Calculated properties

At the GGA-PBEsol level, Ca4Ti3SnSi4O20 [P-1] (temperature: 300) shows a κ$_{lat}$,c (300 K, BTE, PBEsol) of 2.13 W m-1 K-1.
According to r²SCAN+rVV10, Hf$_{2}$CSe MAX phase has a current spin polarization (I$_{maj}$ − I$_{min}$)/(I$_{maj}$ + I$_{min}$) of 0.00 %, a root mean square Fermi velocity of 6.49 10⁵ m/s, a min. plasma freq. over all directions of 2.72 eV, a resistivity scaling figure of merit ρ$_{0}$ × λ of 32.8 10⁻¹⁶ Ω m², a ρλ along the best axis of 27.7 10⁻¹⁶ Ω m² and a ρλ figure of merit along the least favorable axis of 51.8 10⁻¹⁶ Ω m².
At the LDA level, Sc$_{6}$ZnTe$_{2}$ [P-62m] shows a density of 5.25 g cm⁻³, a decomposition energy (negative if stable) of 0 meV per atom and a DOS(E$_{F}$) of 1.08 per eV per atom.
According to r²SCAN+rVV10, half-Heusler NbRuSb (210) [F-43m] has an E$_{surf}$ of 2.43 J/m².
At the r²SCAN level, TbS [Pm-3m] shows an enthalpy of formation of -1.92 eV/atom.
According to Boltzmann equation in r²SCAN, chalcopyrite MgSnAs$_{2}$ has a fractional contribution of intermode tunnelling to κ$_{ph}$ at T = 300 K from the phonon Boltzmann equation in r2SCAN of 0.86 %, a ratio of κ$_{L}$ in the most conductive direction to that in the least conductive at 300 K (Boltzmann transport, r²SCAN) of 1.05, a 300 K lattice thermal conductivity (LTC) in the lowest-κ direction from r2SCAN Boltzmann transport calculations of 13.69 W m-1 K-1, an average phonon broadening relative to mode frequency at 300 K from the BTE with the r2SCAN functional of 0.70 % and a directionally averaged lattice thermal conductivity κ$_{L}$ at 300 K from the r2SCAN phonon BTE of 13.92 W m-1 K-1.
At the r²SCAN level, the (10-14) surface of CaTiAs2 [R-3m] shows an E$_{surf}$ of 0.56 J/m².
At the r²SCAN level, FeSb4 [C2/m] shows an enthalpy of formation of 0.11 eV/atom.
At the r²SCAN+rVV10 level, Ag$_{2}$CdSiSe$_{4}$ [I-42m] shows an enthalpy of formation of -0.41 eV/atom.
According to Boltzmann equation in r²SCAN+rVV10, Ga$_{4}$SnSb$_{2}$Te [I-4] (temperature: 300) has a directionally averaged lattice thermal conductivity κ$_{L}$ at 300 K from the r2SCAN phonon BTE of 13.03 W m-1 K-1, a 300 K lattice thermal conductivity (LTC) in the lowest-κ direction from r2SCAN Boltzmann transport calculations of 12.40 W m-1 K-1, a ratio of κ$_{L}$ in the most conductive direction to that in the least conductive at 300 K (Boltzmann transport, r²SCAN) of 1.08, an average phonon broadening relative to mode frequency at 300 K from the BTE with the r2SCAN functional of 0.79 % and a fractional contribution of intermode tunnelling to κ$_{ph}$ at T = 300 K from the phonon Boltzmann equation in r2SCAN of 1.16 %.
At the HSE level, Zn$_{4}$SeS$_{3}$ [R3m] shows a net magnetization of 0.00 Bohr magnetons per atom.
According to r²SCAN+rVV10, Sc3Bi2Te [P63/mmc] has a net magnetization of 0.00 Bohr magnetons per atom.
At the r²SCAN level, HfSe$_{2}$S [P-1] shows an enthalpy of formation of -1.25 eV/atom.
At the r²SCAN+U level, CaFe$_{3}$Ti$_{4}$O$_{12}$ [Im-3] (remark: without LO-TO splitting) shows a maximum zone-center phonon frequency (no LO-TO splitting) of 748 cm^-1.
At the r²SCAN level, Li$_{3}$TaO$_{4}$ (001) [P2/c] shows an E$_{surf}$ of 0.97 J/m².
According to r²SCAN+U, VOF$_{2}$ [Cc] has a calculated E$_{gap}$ of 1.94 eV.
At the r²SCAN+D4 level, Nb$_{2}$AsS$_{10}$ [P2$_{1}$2$_{1}$2] (orbitals: As Nb S) shows a calculated offset of the lowest direct gap above the band gap E$_{g}$ in a free-standing single layer of 0.04 eV, a monolayer ionization potential of 5.32 eV, a work function difference ΔΦ between the two faces of a free-standing layer of 0.00 eV, a calculated E$_{g}$(monolayer) − E$_{g}$(bulk) of 0.29 eV and a net magnetic moment per unit area of a freestanding monolayer of 0 μB per nm².
At the HSEsol level, CuPt-ordered GaAlAs$_{2}$ shows an optical permittivity ε$_{opt}$ of 9.46, a wavenumber of the lowest optical phonon at the Γ point of 69 cm^-1 and a highest phonon frequency at Γ with the non-analytical term correction of 394 cm^-1.
According to r²SCAN, Ti$_{2}$TaC$_{2}$ (131) [C2/c] has an E$_{surf}$ of 2.12 J/m².
According to r²SCAN+U, CaMn$_{6}$SiO$_{12}$ [I4$_{1}$/acd] (temperature: 300) has a Γ$_{4ph}$/Γ$_{total}$ of heat-carrying phonons at 300 K (r2SCAN+U, BTE) of 11.4 % and a mean free path at which the normalized cumulative κ$_{ph}$ reaches 0.5 at 300 K in r²SCAN+U BTE calculations of 29.2 nm.
According to r²SCAN, Ba$_{2}$Zn$_{3}$Al [P-6m2] (remark: the magnetic order is undecided) has a net magnetization of 0.02 Bohr magnetons per atom.
At the Boltzmann equation in r²SCAN+rVV10, with Hg's mass set to 112.4 level, HgCdTeSe [R3m] (temperature: 300, mass of: Hg, mass: 112.4) shows a mean phonon Γ/ω at 300 K (r2SCAN BTE, atomic mass of one species altered) of 8.99 %.
At the r²SCAN level, SrCu$_{4}$Si [P-6m2] shows an atomic volume of 15.9 Å³ per atom.
At the r²SCAN+rVV10 level, MgBe$_{2}$N$_{2}$ [P-3m1] shows an atomic volume of 7.5 Å³ per atom. As measured, MgBe2N2 (P-3m1) has a volume of 7.70 Å³/atom (diffraction).
At the r²SCAN+rVV10 level, Tl$_{2}$ZnSnS$_{4}$ [I-42m] shows a shear elastic modulus of 17 GPa and a tensile modulus of 45 GPa.
At the r²SCAN level, Sc$_{6}$Mg$_{2}$N [Fm-3m] shows a CIELAB a* − b* of -6.8.
According to HSE, ZnGeAsP [I2$_{1}$2$_{1}$2$_{1}$] has a net magnetization of 0.00 Bohr magnetons per atom.
At the PBEsol, for the best-conducting or the mean polarisation level, Pt$_{5}$B$_{2}$ [C2/c] (wavelength: 633, thickness: 10) (remark: above a zero of ε1 at 2.36 eV that is too damped to count) shows a lowest plasmon energy ħω_p (highest-conductivity or averaged polarization) of 23.35 eV.
According to Boltzmann transport at a constant relaxation time (r²SCAN's bands fitted to HSE06's, with spin-orbit coupling), Cu$_{2}$CdGeTe$_{2}$Se$_{2}$ [Fmm2] (temperature: 600, bands: hse06, doping: 19) has a p-type Seebeck coefficient S (10¹⁹ cm⁻³, 600 K, CRTA) of 325 μV K⁻¹, a conductivity effective mass m*$_{c}$ for 10¹⁹ cm⁻³ p-type doping at 600 K of 0.49 mₑ, a p-type complexity factor N$_{v}$*K* at 600 K and p = 10¹⁹ cm⁻³ of 1.4, a (S²σ)_max for hole doping (CRTA, τ = 10 fs, T = 600 K) of 22.7 μW/(cm K²), a peak thermoelectric power factor (PF) for holes along the most favourable axis at 600 K with a constant relaxation time of 10 fs of 43.4 μW/(cm K²) and a best-to-worst-axis S²σ ratio at 600 K, at the hole concentration that maximizes the best-axis S²σ of 3.2.
According to r²SCAN, MoGa$_{12}$ [Im-3m] has an incompressibility of 85 GPa.
At the r²SCAN+U level, Fe$_{2}$GeO$_{5}$ [Pnnm] shows an enthalpy of formation of -1.76 eV/atom.
At the r²SCAN level, Hf$_{2}$Sn [Pnma] shows an average interband ε$_{2}$ from 800 to 2500 nm of 35.0, a mean absorption cross section per unit volume of a small sphere in water at wavelengths from 700 to 1350 nm of 4.7 μm² per μm³ and a mean absorption cross section per unit volume of a small sphere in water at wavelengths from 400 to 700 nm of 13.0 μm² per μm³.